Simulation summary

Within DFT-PBE, baddeleyite-type HfO2 is found to have a density of 9.984 g/cm³, a mean distance to the nearest neighbour of 2.080 Å, a lattice constant a of 5.141 Å, a lattice constant b of 5.190 Å, a lattice constant c of 5.325 Å and a β of the conventional cell of 99.69 °. When it is measured, the density is 10.108 g/cm³ (monoclinic, baddeleyite type, 298 K, X-ray density) and a = 5.116, b = 5.172, c = 5.295 Å (on the paper's own axes).
SnCO4 (space group P2) was studied in DFT-PBEsol, where its density equals 5.063 g/cm³, its mean distance to the nearest neighbour equals 1.528 Å, its lattice constant a equals 5.168 Å, its lattice constant b equals 4.172 Å, its lattice constant c equals 8.890 Å and its β of the conventional cell equals 91.88 °.
NiAs-type TiTe (space group P63/mmc) was studied in DFT-PBEsol, where its density equals 7.140 g/cm³, its mean distance to the nearest neighbour equals 2.759 Å, its lattice constant a equals 3.611 Å, its lattice constant c equals 7.227 Å and its mean distance from the Te site to its 6 nearest neighbours equals 2.759 Å. In experiments on it, a = 3.83, c = 6.39 Å (NiAs type (B8)).
cubic SrZrO3 (space group Pm-3m) was studied in DFT (LDA), where its density equals 5.453 g/cm³, its mean distance to the nearest neighbour equals 2.221 Å, its lattice constant a equals 4.103 Å and its mean distance from the Zr site to its 6 nearest neighbours equals 2.051 Å. In the lab, it shows a density of 5.48 g/cm³ (cubic, theoretical (X-ray) density) and a = 4.154 Å (cubic perovskite, high-temperature phase, stable above 1360 K).
Within DFT-PBE, FeCaO2 (space group P4/mmm) is found to have a density of 4.457 g/cm³, a mean distance to the nearest neighbour of 2.071 Å, a lattice constant a of 3.849 Å, a lattice constant c of 3.216 Å and a mean distance from the Fe site to its 4 nearest neighbours of 1.925 Å. Measurements on it find a = 3.891, c = 3.354 Å (diffraction).
tau-MnAl (space group P4/mmm) was studied in DFT-PBE, where its density equals 5.145 g/cm³, its mean distance to the nearest neighbour equals 2.615 Å, its lattice constant a equals 2.749 Å, its lattice constant c equals 3.498 Å and its mean distance from the Al site to its 8 nearest neighbours equals 2.615 Å. Experimentally, MnAl (P4/mmm) has a = 2.773, c = 3.608 Å (powder, synchrotron X-ray diffraction). Experimentally, MnAl (τ (L1_0), P4/mmm) has a density of 5.2 g/cm³.
Mo2F5 (space group C2/c) was studied in DFT-PBE (remark: not the ground state; doubtful), where its density equals 3.897 g/cm³, its mean distance to the nearest neighbour equals 2.061 Å, its lattice constant a equals 9.408 Å, its lattice constant b equals 8.060 Å, its lattice constant c equals 7.913 Å and its β of the conventional cell equals 125.4 °.
Within rev-vdW-DF2, PbSiPAs (space group R3m) is found to have a density of 6.045 g/cm³, a mean distance to the nearest neighbour of 2.445 Å, a lattice constant a of 3.437 Å, a lattice constant c of 27.49 Å and a mean distance from the Si site to its 4 nearest neighbours of 2.284 Å.